| Crystal | Space group | System | Functional | Mean atomic volume [A^3/atom] | measured |
|---|---|---|---|---|---|
| hexagonal LaPt5 | No. 191 | - | SevenNet-0 (machine-learned potential) | 19.1 | volume = 18.42 Å³/atom (diffraction) |
| tetragonal TaSbS5 | No. 107 | - | WC | 32.3 | - |
| rhombohedral Bi2FeAlO6 | No. 148 | under biaxial strain of +2% in the (0001) plane | DFT-PBE | 12.3 | - |
| HfZr3N4 | C2/m | - | SevenNet-0 (machine-learned potential) | 12.2 | - |
| TiTaCo6 | P4/mmm | +3% uniaxial strain along [100] | DFT-PBEsol | 11.4 | - |
| trigonal TiPb2S6 | No. 164 | under biaxial strain of -1.5% in the (0001) plane | PBE+D3(BJ) | 21.6 | - |
| trigonal Tl2Co2B2O7 | No. 163 | - | PBE+U | 13.7 | - |
| hexagonal ordered Sc0.25Ga0.75N | No. 187 | under an applied pressure of 1.5 GPa | DFT (LDA) | 11.3 | - |